Calculations on SiC3 in P-4m2 with PBEsol yield an average volume per atom of 8 Å^3/atom.
With MACE-MPA-0 (machine-learned potential), we obtain for Cr8CN3 in C222 an average volume per atom of 10 Å^3/atom.
Calculations on LaMn2Si2 in I4/mmm with PBE yield an average volume per atom of 17 Å^3/atom. Experimentally, it has a volume of 17.96 Å³/atom (diffraction).
With PBE+D3(BJ), we obtain for Bi1 I2 La1 O2 in P4mm an average volume per atom of 25 Å^3/atom.
Calculations on Al1 Ga1 N1 P1 in Cm with PBEsol yield an average volume per atom of 15 Å^3/atom.
Calculations on Al1 In1 O6 Sc1 Y1 in R3 with MACE-MPA-0 (machine-learned potential) yield an average volume per atom of 12 Å^3/atom.
With PET-OMat-S (machine-learned potential), we obtain for As1 Ga2 Sb1 in Pmc2₁ an average volume per atom of 27 Å^3/atom.
Calculations on B2 Co2 Fe1 Ni1 in Cm with PET-OMat-S (machine-learned potential) yield an average volume per atom of 9 Å^3/atom.
Calculations on Ca2Si2P3Br3 in Cm with PET-OMat-S (machine-learned potential) yield an average volume per atom of 26 Å^3/atom.
With PBEsol, we obtain for Be2 La1 O5 Y1 in Cc an average volume per atom of 11 Å^3/atom.
With MACE-MPA-0 (machine-learned potential), we obtain for C1 Ge4 Si5 in Imm2 an average volume per atom of 19 Å^3/atom.
Calculations on ZrTiGe2Si2 in F222 with PET-OMat-S (machine-learned potential) yield an average volume per atom of 16 Å^3/atom.
With r2SCAN+rVV10, we obtain for orthorhombic KCNS an average volume per atom of 20 Å^3/atom. When it is measured, the volume is 20.93 Å³/atom (diffraction).
With revPBE+D3(BJ), we obtain for Al3GaN2As2 in Fmm2 an average volume per atom of 16 Å^3/atom.
With PBEsol, we obtain for As1 In3 P2 in Imm2 an average volume per atom of 26 Å^3/atom.
Calculations on As1 Br1 Ca1 Cd1 in P6̄m2 with PBE+D3(BJ) yield an average volume per atom of 31 Å^3/atom.